[MN12-SX] MgGeP2 in I-42d, Se substituting for Ge, 12.5% Se: calculated largest gap near E_F = 0.747 eV, calculated energy gap between occupied and unoccupied states = 0.747 eV [observed: undoped MgGeP2 (sphalerite, F-43m): band gap = 2.0 eV]
[HISS] Be3ZnTe4 in #215: calculated largest gap near E_F = 2.955 eV, calculated energy gap between occupied and unoccupied states = 2.955 eV
[vdW-DF-cx] KSr2InBr6 in #146: calculated largest gap near E_F = 3.671 eV, calculated energy gap between occupied and unoccupied states = 3.671 eV
[HSE06] Ga3Al4N7 in #8, Zn_{Ga} (site 1 of 3), site fraction 1/6: calculated largest gap near E_F = 3.705 eV, calculated energy gap between occupied and unoccupied states = 0.000 eV
[HSE06] ZrGe2N4 in #160, Fe_{Ge} (3-fold site), site fraction 1/8: calculated largest gap near E_F = 1.542 eV, calculated energy gap between occupied and unoccupied states = 0.000 eV, net magnetic moment of the simulation cell (spin only) = 4 μ_B, largest on-site spin moment = 3.687 μ_B
[HSE06] AuSi7C8 in Cm, far pair: calculated largest gap near E_F = 0.981 eV, calculated energy gap between occupied and unoccupied states = 0.000 eV
[B1WC] ScIn2AlO6 in C2/m: calculated largest gap near E_F = 3.031 eV, calculated energy gap between occupied and unoccupied states = 3.031 eV
[r2SCAN] MgZnO2 in #115, neutral Mg_{Zn}, 32 atoms/cell: calculated largest gap near E_F = 2.434 eV, calculated energy gap between occupied and unoccupied states = 2.434 eV [observed: Mg0.5Zn0.5O (alloy): band gap = 4.5 eV (film)]
[HSE06] In3Ga4PAs6 in #1, neutral Ga_{As} (site 2 of 6), 28 atoms/cell: calculated largest gap near E_F = 0.448 eV, calculated energy gap between occupied and unoccupied states = 0.000 eV
[DD-r2SCANH] wolframite-type MgWO4, vanadium at the Mg position, site fraction 1/4: calculated largest gap near E_F = 3.061 eV, calculated energy gap between occupied and unoccupied states = 2.215 eV, net magnetic moment of the simulation cell (spin only) = 3 μ_B, largest on-site spin moment = 2.545 μ_B [observed: undoped MgWO4 (wolframite, monoclinic, P2/c): band gap = 4.06 eV]
[PBE0] Ge7Si7C2 in #1: calculated largest gap near E_F = 0.316 eV, calculated energy gap between occupied and unoccupied states = 0.316 eV
[M11] Ce3Pt3Bi4 in #220: calculated largest gap near E_F = 5.376 eV, calculated energy gap between occupied and unoccupied states = 5.376 eV [observed: band gap = 0.01 eV (single crystal, approximate, twice the activation energy, above about 50 K, activated resistivity)]